Computed values

Cs6TaVTe8 (Pmn21)
functional: HSE06
calculated E<sub>g</sub> (direct): 1.92 eV
calculated E<sub>g</sub>^SOC: 1.84 eV

2H-WTe2 (P63/mmc)
functional: HSE06
calculated E<sub>g</sub> (direct): 1.40 eV

TiSi2N4 (P63/mmc)
functional: HSE06
calculated E<sub>g</sub> (direct): 2.87 eV
density: 3.48 g/cm^3
ΔE vs. competing phases: 172 meV per atom

tetragonal MgAl<sub>2</sub>SiAs<sub>4</sub> (I-42m, No. 121)
functional: HSE06
calculated E<sub>g</sub> (direct): 1.99 eV

orthorhombic K<sub>2</sub>GeSb<sub>2</sub> (Ibam, No. 72)
functional: HSE06
calculated E<sub>g</sub> (direct): 0.87 eV

trigonal Mg<sub>2</sub>Ta<sub>2</sub>V<sub>2</sub>O<sub>9</sub> (P-3c1, No. 165)
functional: HSE06
calculated E<sub>g</sub> (direct): 2.07 eV
calculated E<sub>g</sub>^SOC: 1.92 eV

triclinic MgMoO<sub>4</sub> (P-1, No. 2)
functional: HSE06
calculated E<sub>g</sub> (direct): 4.28 eV
density: 4.68 g/cm^3
experimental value: MgMoO4 (C2/m): band gap = 4.97 eV (single crystal, optical absorption edge)

hexagonal Al<sub>3</sub>BS<sub>6</sub> (P6<sub>3</sub>, No. 173)
functional: HSE06
calculated E<sub>g</sub> (direct): 4.10 eV

monoclinic Si<sub>3</sub>H<sub>4</sub> (P2<sub>1</sub>/m, No. 11)
functional: HSE06
calculated E<sub>g</sub> (direct): 3.17 eV

monoclinic Cs<sub>2</sub>Cd<sub>4</sub>ZnSnSe<sub>8</sub> (C2/c, No. 15)
functional: HSE06
calculated E<sub>g</sub> (direct): 1.89 eV

orthorhombic Ag<sub>2</sub>B<sub>4</sub>O<sub>7</sub> (Fdd2, No. 43)
functional: HSE06
calculated E<sub>g</sub> (direct): 4.01 eV
density: 4.38 g/cm^3
ΔE vs. competing phases: 22 meV per atom

rhombohedral Zr<sub>7</sub>I<sub>6</sub>Br<sub>8</sub> (R3, No. 146)
functional: HSE06
calculated E<sub>g</sub> (direct): 1.15 eV

trigonal Cs<sub>3</sub>NaMo<sub>2</sub>O<sub>8</sub> (P-3m1, No. 164)
functional: HSE06
calculated E<sub>g</sub> (direct): 6.11 eV

CdSn3GeTe2Se3 (P3m1)
functional: r²SCANh
calculated E<sub>g</sub> (direct): 1.35 eV
calculated E<sub>g</sub>^SOC: 1.09 eV
density: 5.85 g/cm^3
ΔE vs. competing phases: 56 meV per atom

BaZnOSe (Cmcm)
functional: HSE06
calculated E<sub>g</sub> (direct): 2.96 eV
density: 5.89 g/cm^3
ΔE vs. competing phases: 45 meV per atom

Al7O3(PO4)5 (C2)
functional: HSE06
calculated E<sub>g</sub> (direct): 6.97 eV

LiTaSe2 (R-3m)
functional: HSE06
calculated E<sub>g</sub> (direct): 1.91 eV
density: 8.05 g/cm^3
ΔE vs. competing phases: 23 meV per atom

orthorhombic Mg<sub>2</sub>TaN<sub>3</sub> (Cmc2<sub>1</sub>, No. 36)
functional: PBE0
calculated E<sub>g</sub> (direct): 5.14 eV
calculated E<sub>g</sub>^SOC: 4.94 eV
density: 5.71 g/cm^3
ΔE vs. competing phases: 59 meV per atom

BN (F-43m)
functional: HSE06
calculated E<sub>g</sub> (direct): 10.61 eV
experimental value: BN (hexagonal (h-BN), P63/mmc): smallest direct gap = 6.4 eV (film, 300 K, photocurrent spectroscopy)

orthorhombic ZnSiAs<sub>2</sub> (Pmc2<sub>1</sub>, No. 26)
functional: HSE06
calculated E<sub>g</sub> (direct): 0.98 eV
experimental value: ZnSiAs2 (chalcopyrite, I-42d): smallest direct gap = 2.13 eV (300 K, A transition, pseudodirect material)

orthorhombic Ag<sub>3</sub>SbS<sub>4</sub> (Pmn2<sub>1</sub>, No. 31)
functional: HSE06
calculated E<sub>g</sub> (direct): 1.19 eV

orthorhombic Cs<sub>2</sub>YBiTe (Pbcm, No. 57)
functional: HSE06
calculated E<sub>g</sub> (direct): 1.54 eV
calculated E<sub>g</sub>^SOC: 1.36 eV

tetragonal CdSiO<sub>3</sub> (I4<sub>1</sub>/a, No. 88)
functional: HSE06
calculated E<sub>g</sub> (direct): 4.30 eV
experimental value: CdSiO3 (P21/c): band gap = 5.1 eV (powder, 10 K, synchrotron UV-VUV luminescence excitation edge)

trigonal LuCuZnAsP (P3m1, No. 156)
functional: HSE06
calculated E<sub>g</sub> (direct): 1.43 eV